First-principles data

At the PBE+D3(BJ) level, Hg6Si2O7 (space group C2/m) (ε_[100] = -0.8%, uniaxial) shows a volume of 17 A^3/atom. Measurements on unstrained Hg6Si2O7 (C2/m) find a volume of 16.74 Å³/atom (diffraction).

According to PBEsol, PbSiGe2 (space group P-4m2) ([100], [001] shear strain component = +3%) has a density of states within about 0.2 eV of the Fermi energy of 0.094 states/eV per atom, a ΔE vs. the undeformed cell of 2.584 meV/atom and a shear stress of 1.089 GPa.

At the GW (G0W0@PBEsol) level, ordered W0.5Mo0.5Se2 (space group P-6m2) (-0.75% isotropic strain within the (0001) plane) shows a theoretical band-gap energy of 1.2 eV. As measured, W0.5Mo0.5Se2 (monolayer, P63/mmc) has an optical gap of 1.65 eV (monolayer, 12 K, photoluminescence).

At the PBEsol level, manganese pyrophosphate (Mn2P2O7) (space group C2/m) (C2/m before relaxation) (remark: doubtful: it includes the strain energy of another functional's geometry) shows a ΔH_f of -2.0 eV per atom.